Formula; Space group; System; Method; Remark; Volume [Å³/atom]; expt.
Ni3 O8 Ru1 Sr1; R3̄m, rhombohedral; -; r²SCAN; -; 13; -
Ag2TeCl6; R-3; -1% biaxial strain in the (11-20) plane; r²SCAN+D3(BJ); -; 25; -
Ge5Si7C4; Pm; +2% uniaxial strain along [001]; r²SCAN; -; 16; -
C4 Cr4 Sc1; I4/m, tetragonal; under uniaxial strain of +1% in the [110] direction; PBEsol; -; 10; -
Cd1 Se5 Sn4; I4/m, tetragonal; -; PET-MAD-S 1.6 (machine-learned potential); -; 27; -
IrAuS4; P2/m; +2.25% biaxial strain in the (001) plane; HSE06; -; 20; -
Co2 Ta3 V1; Fmm2, orthorhombic; -; HSE06; -; 15; -
Ag8 In2 Pb1 Sb4 Sn1; Cmmm, orthorhombic; -; LDA; -; 22; -
RbNaPo; P4/nmm; -; PBEsol; -; 39; -
Ni3 Te4; R3̄m, rhombohedral; -; rev-vdW-DF2; -; 21; -
Pd1 Ru1 Ti4; P4/mmm, tetragonal; -; MACE-MPA-0 (machine-learned potential); -; 16; -
PdCu4; C2/m; -; SevenNet-l3i5 (machine-learned potential); -; 13; PdCu4 (P42/m): volume 12.44 Å³/atom (diffraction)
ZrCd3; Pm-3m; -; LAK; -; 23; ZrCd3 (P4/mmm): volume 20.99 Å³/atom (diffraction)
S5 Sb6 Se1; P1, triclinic; at 2 GPa; rev-vdW-DF2; -; 25; -
As1 Ba2 Ge1 Sb1; P2₁/m, monoclinic; -; r²SCAN; -; 34; -
AgBC4As4; P-43m; -; SevenNet-0 (machine-learned potential); -; 37; -
fcc Ni; -; biaxially strained by +1% in the (110) plane; SevenNet-0 (machine-learned potential); -; 11; unstrained Ni (Fm-3m): volume 10.94 Å³/atom (diffraction)
Fe1 Ti1 V3 Zr1; R3m, rhombohedral; -; r²SCAN; -; 15; -
As1 Au1 O6 Sr2; C2/m, monoclinic; biaxially strained by -0.75% in the (010) plane; r²SCAN; -; 13; -
Al3 Nb1 Ru4; P4/mmm, tetragonal; -; PET-OMAD-S (machine-learned potential); -; 14; -
C₁₀H₁₀Cl₂CdN₆O₂; P1̄, triclinic; -; r²SCAN+D3(BJ)-ATM; -; 11; -
Cu1 Sc3 Se7 Sn1; P6₃, hexagonal; -; PBEsol; -; 21; -
C₉H₅N; P1̄, triclinic; -; rVV10; -; 11; volume 11.57 Å³/atom (173 K, diffraction)
Hf2 Ru3 Si3 W1; Amm2, orthorhombic; -; r²SCAN; -; 15; -
Cu1 Ni1 O2; Pmmm, orthorhombic; -; PET-OMat-S (machine-learned potential); -; 11; -
rock salt ZnTe; Fm3̄m, cubic; -; PBEsol; -; 23; ZnTe (F-43m): volume 28.08 Å³/atom (diffraction)
Be3 Pb1 S3 Se1; Pmm2, orthorhombic; -; PBEsol; -; 19; -
Ga2 Ni1 Ta1; P4/mmm, tetragonal; -; PBEsol; -; 14; -
Al2 Ba3 Ga1 Ir3 Sr3; Cm, monoclinic; under uniaxial strain of -0.8% in the [010] direction; PBEsol; -; 33; -
Rh1 Ru1 Zr6; I4/mmm, tetragonal; -; r²SCAN; -; 20; -
Al2 C2 Nb1 Zr3; P3̄m1, trigonal; 17% unlike-species pairs, P3̄m1 ordering; PBEsol; -; 16; -
B2 In3 P5; R3̄m, rhombohedral; -; MACE-MPA-0 (machine-learned potential); doubtful: it relaxed to a cell whose proportions differ from the given one's by over 8%; 21; -